DFT results

Within DFT (PBEsol), ordered In₀.₅Ga₀.₅Se₀.₂₅Te₀.₇₅ (R3m) is found to have a volume of 26 Å^3/atom.
ordered BiSb₂O₄Br₀.₅Cl₀.₅ (I4/mmm) (fixed In₂Sb₄O₈BrCl cell) was studied in hybrid DFT (HSE06), where its calculated lowest direct bandgap equals 2.580 eV and its directional harmonic mean hole mass ⟨1/m_h*⟩⁻¹ equals 0.587 m0.
Within MACE-MPA-0 (machine-learned potential), PdMn₂Zr₃ (P4/mmm) is found to have a B_0 of 118 GPa.
Within PBEsol+DMFT, PbSnFe (Ima2) is found to have a largest paramagnetic-state d-shell local moment at long times of 1.566 μB, a largest equal-time local magnetic moment of any d shell of 2.199 μB and a mass enhancement m*/m of 4.159.
Within PBEsol+DMFT, TiIrO4 (Cmmm) is found to have a calculated band gap of 0.0 eV.
HfGeN2O (Cc) (-1.5% biaxial strain in the (001) plane) was studied in G0W0+BSE, where its n_BSE(589 nm) equals 2.166.
Within MS-B86bl, Sn2Ge3Te5 (Immm) is found to have a volume of 28 Å^3/atom.
Ge3SiC2 (Cm) (at 2.5 GPa) was studied in hybrid DFT (HSE06), where its calculated band gap equals 0.0 eV.
Within GW (G₀W₀@HSE06), TaI3Br (C2/m) is found to have a calculated band gap of 1.6 eV.
Within SevenNet-0 (machine-learned potential), CuCNSe (P6₃mc) (remark: without LO-TO splitting) is found to have a maximum zone-center phonon frequency (no LO-TO splitting) of 2146 cm-1.
Within B1WC, C₃H₂₀N₄Te₁₀ (Fmm2) is found to have a calculated lowest direct bandgap of 1.331 eV.
Within DFT (r2SCAN), AlB2-type CrB₂ is found to have a B_0 of 245 GPa. When it is measured, the bulk modulus is 230 GPa (powder, high-pressure X-ray diffraction).
Within MACE-MPA-0 (machine-learned potential), PtCo₂ (P-3m1) (+2% biaxial strain parallel to (0001)) is found to have a volume of 13 Å^3/atom.
Within hybrid DFT (HSE06), ordered Al₀.₆₂₅Ga₀.₃₇₅N (C222) (uniaxial [100] strain of +1.5%) is found to have a volume of 9 Å^3/atom.
Zn₂Ag₂Pd (R-3m) was studied in r²SCAN+SOC, where its volume equals 15 Å^3/atom.
NiPd₅Co₆ (Immm) was studied in PET-OMat-S (machine-learned potential) (remark: doubtful: it relaxed to a cell whose proportions differ from the given one's by over 8%), where its volume equals 13 Å^3/atom.